Computed values

ordered WSe<sub>0.5</sub>Te<sub>1.5</sub> (space group P3m1, No. 156) / PET-OMat-S (machine-learned potential) (remark: doubtful: it includes the strain energy of another functional's geometry) / enthalpy of formation: -0.15 eV/atom
marcasite-type ruthenium diarsenide (space group Pnnm, No. 58) / r2SCAN meta-GGA / average volume per atom: 16.9 Å^3/atom; vs experiment: volume = 16.61 Å³/atom (diffraction)
Ge<sub>6</sub>Si<sub>5</sub>Zr (space group Pmm2, No. 25) / DFT (PBEsol) / enthalpy of formation: 0.15 eV/atom
AlRe<sub>3</sub> (space group R-3m, No. 166) / MACE-MPA-0 (machine-learned potential) / bulk elastic modulus: 322 GPa
CGe<sub>3</sub>Si<sub>3</sub>Sn (space group Pmm2, No. 25) / AM05 (remark: doubtful: it includes the strain energy of another functional's geometry) / enthalpy of formation: 0.25 eV/atom
ordered In<sub>0.5</sub>Ga<sub>0.5</sub>N (space group P3m1, No. 156), -3% biaxial strain in the (11-20) plane / PBE0 / calculated E<sub>g</sub> (direct): 1.954 eV; vs experiment: In0.5Ga0.5N (alloy, wurtzite, P63mc): band gap = 1.75 eV (film, 295 K, optical absorption)
NaCl-type zinc monoselenide / PBE+D3(BJ) / DOS near E<sub>F</sub> (about ±0.2 eV): 0.271 states/eV per atom / mean Fermi speed: 4.996 10⁵ m/s / ΔE relative to the ZB phase: 233.5 meV per atom
anatase-type tin(IV) oxide, -4.5% biaxial strain in the (100) plane, other dimensions held / rigid-ion Morse (force field) / strain energy: 77.38 meV per atom / mean in-plane stress (negative in compression): -23.45 GPa
CoMnNiPt (space group Imma, No. 74), -2% biaxial strain in the (001) plane / MACE-MPA-0 (machine-learned potential) / average volume per atom: 12.6 Å^3/atom
Ba<sub>2</sub>CoHgO<sub>4</sub> (space group P4/mmm, No. 123) / DFT (PBEsol) / enthalpy of formation: -1.71 eV/atom
ordered Cd<sub>0.5</sub>Zn<sub>0.5</sub>S (space group P-4m2, No. 115) / PBE+D4 / average volume per atom: 22.4 Å^3/atom
AlAsB<sub>3</sub>N<sub>3</sub> (space group P3m1, No. 156) / r2SCAN+rVV10 / calculated E<sub>g</sub>: 0.00 eV
Mo3Pt (space group Pm-3m) / DFT (PBE) / min. optical phonon freq. at Γ (imag. as negative): 135.4 1/cm
HfTaNbN3 (space group Imm2) / DFT (PBEsol) / average volume per atom: 10.8 Å^3/atom
Cr<sub>3</sub>Cu<sub>4</sub>Pd<sub>5</sub> (space group Pmmn, No. 59) / DFT (PBE) / average volume per atom: 14.1 Å^3/atom
Cu<sub>7</sub>InO<sub>4</sub> (space group P2/m, No. 10), -1.5% biaxial strain in the (100) plane / PBE+U (remark: doubtful) / harmonic average of the effective mass of holes over crystal directions: 0.877 mₑ
BaBi<sub>2</sub>Ca<sub>2</sub> (space group P-3m1, No. 164) / LAK / calculated E<sub>g</sub> (direct): 1.320 eV
O<sub>2</sub>PbSn, atomically thin sheet / HSE06 hybrid DFT (remark: doubtful: the step to a band edge, which was taken from another method's bands, may not hold here) / calculated E<sub>g</sub>: 3.34 eV
GeSe (germanium(II) selenide), atomically thin sheet, +2% biaxial strain in its plane / DFT (PBEsol) (remark: without LO-TO splitting) / highest optical phonon frequency at Γ: 243 1/cm
GeSi3 (space group P21/m), at 4.5 GPa / PET-OMat-S (machine-learned potential) / min. optical phonon freq. at Γ (imag. as negative): 63.57 1/cm
LuS<sub>2</sub> (space group P4/nmm, No. 129) / SevenNet-l3i5 (machine-learned potential) / enthalpy of formation: -1.61 eV/atom
B<sub>2</sub>In<sub>2</sub>N<sub>3</sub>P (space group P3m1, No. 156) / PBE+D3(BJ) / mass density: 5.123 g/cm^3 / mean nearest-neighbour (NN) spacing: 2.003 Å / a-axis length: 2.700 Å / lattice parameter c: 16.65 Å / mean first-shell distance at the In site: 2.531 Å
TiMo3S4Se4 (space group Pmm2), +2% biaxial strain in the (010) plane / r2SCAN meta-GGA (remark: doubtful: the average over energy may be far from the value at the Fermi level itself, and can even change the other way) / DOS near E<sub>F</sub> (about ±0.4 eV): 0.294 states/eV per atom
C<sub>2</sub>N<sub>3</sub>Zr<sub>5</sub> (space group R-3m, No. 166), -1.5% biaxial strain in the (0001) plane / r2SCAN meta-GGA / DOS near E<sub>F</sub> (about ±0.2 eV): 0.237 states/eV per atom / strain energy: 9.639 meV per atom / mean in-plane stress (negative in compression): -8.212 GPa